Computed values

Calculations on β′-AgCd (+0.75% (001) biaxial strain) with WC yield a cell volume per atom of 18.2 Å3/atom. As measured, unstrained AgCd (Pm-3m) has a volume of 18.46 Å³/atom (diffraction).

With vdW-DF3-opt1, we obtain for GaIn6Sb7 (R3, no. 146) a cell volume per atom of 34.0 Å3/atom.

Calculations on PdPtRuSi3 (P4mm, no. 99) with MACE-MPA-0 (machine-learned potential) (remark: doubtful: it relaxed to a cell whose proportions differ from the given one's by over 8%) yield a cell volume per atom of 13.9 Å3/atom.

Calculations on InN with GFN1-xTB (tight binding) yield a cell volume per atom of 17.4 Å3/atom. When it is measured, the volume is 15.39 Å³/atom (diffraction).